Crystal & Space group & System & measured & Theory & Remark & Result \\
\hline
Sn9Si3O16 & C222 & - & - & SCAN & doubtful: it includes the strain energy of another functional's geometry & formation energy -1.9 eV/atom \\
B2 NiAl & Pm$\bar{3}$m, no. 221 & -0.8% biaxial strain in the (110) plane & unstrained NiAl (Pm-3m): volume = 11.96 Å³/atom (diffraction) & DFT-PBEsol & - & mean atomic volume 12 Å³ per atom \\
trigonal HgZn$_2$S$_3$ & P3m1, no. 156 & -0.5% biaxial strain in the (0001) plane & - & DFT-PBEsol & - & theoretical band gap E$_g$ 0.3 eV \\
Zn5S4Te & I-4m2 & - & - & DFT-PBEsol & - & cell length a 3.904 Å; unit-cell edge length c 27.31 Å; crystal density 4.650 g/cm3; average distance from each atom to its closest neighbor 2.362 Å; distance from tellurium to the closest atom in its first coordination shell 2.565 Å; longest Te–neighbour distance in the first coordination sphere 2.565 Å \\